NdCuSe2 (P21/c): theory against experiment

Volume. Calculations give 22.75 Å³/atom with PBE and 22.48 Å³/atom with r2SCAN. Measurements give 21.81 Å³/atom (diffraction).